Simulation summary

At the r2SCAN level, orthorhombic WP shows a volume of 15 Å^3/atom. Experimentally, it has a volume of 14.39 Å³/atom (diffraction).
At the PBEsol level, MoRuIrO₆ (No. 156) shows a volume of 10 Å^3/atom.
At the PBEsol level, LaCrH₆ (No. 166) shows a volume of 9 Å^3/atom.
At the PET-MAD-S 1.6 (machine-learned potential) level, MoNiAg₂Al₆ (No. 38) shows a volume of 15 Å^3/atom.
At the r²SCAN+D3(BJ) level, C₉H₅F₃MoO₃ (No. 1) (2 GPa) shows a volume of 10 Å^3/atom. When C9H5F3MoO3 (P1) at ambient pressure is measured, the volume is 12.06 Å³/atom (123 K, diffraction).
At the MACE-MPA-0 (machine-learned potential) level, D03 Fe₃Ge (ε_biax = -1% in the (110) plane) shows a volume of 12 Å^3/atom. Experimentally, unstrained Fe3Ge (P63/mmc) has a volume of 12.21 Å³/atom (diffraction).
According to r2SCAN, NbCoGe (No. 62) (+2.25% strain applied along the [001] axis) has a volume of 14 Å^3/atom.
According to PBEsol, TaNb₂W₅ (No. 63) has a volume of 16 Å^3/atom.